Computed values

crystal  symmetry  case  theory  remark  result  measured
Sb2Se2Te  R-3m  free-standing 2D crystal, 2 layers  DFT-HSE06  doubtful: the k-points may have missed a band edge, or a crossing of bands  electron affinity (EA) 4.6 eV  -
TiNbO4  -  (100) slab, about 13 Å thick ({110} on the underlying tetragonal axes), with S for the outermost O  HSEsol  -  theoretical VBM–CBM gap 0.0 eV  -
Tl4Br3Cl  Pm-3m  -  PW91  -  energy relative to the composition-weighted average of TlBr and TlCl in their Fm-3m forms 5.692 meV per atom  -
hexagonal WSi2  P6222  (11-20) surface, 3.1 Å film  optB88-vdW  -  work function φ 4.7 eV  WSi2 (I4/mmm): work function 4.62 eV
In2CS  P3m1  Si substituting for In (4-fold site), under +1% of biaxial strain in the (0001) plane (on the ordered crystal's own axes), 1 in 18  DFT-PBE  doubtful: it includes the strain energy of another functional's geometry  ΔE_sub 0.6 eV  -
δ-Ni2Si  -  neutral V_{Ni} center (site 1 of 2), 24-atom cell  DFT-PBEsol  -  electronic DOS in a window of about ±0.4 eV centered on the Fermi energy 0.416 states/eV per atom  -
NiAs-type VP  -  -  DFT-PBEsol  -  average volume per atom 13 Å³/atom  volume 13.62 Å³/atom (diffraction)
InAl2N2As  I-4m2  Zn substituting for In, 1 in 5  DFT-PBE  doubtful: it includes the strain energy of another functional's geometry  ΔE_sub -0.7 eV  -
rutile VO2 (0 0 1)  -  4.2 Å film  DFT-PBEsol  -  γ_surf 1.7 J m-2  -
CdZn2Te3 (11-20)  P3m1  8.9 Å film  DFT-PBEsol  -  E_vac − E_VBM 5.3 eV  -
ZrNi4As2 (0 0 1)  P42/mnm  3.7 Å film  WC  doubtful: it includes the strain energy of another functional's geometry  γ_surf 1.8 J m-2  -
GeSi2N4  P21/m  S_{N} center (site 3 of 4), 1 in 16  DFT (LDA)  -  theoretical largest energy gap near the Fermi level 2.855 eV; theoretical occupied-unoccupied gap 0.000 eV  -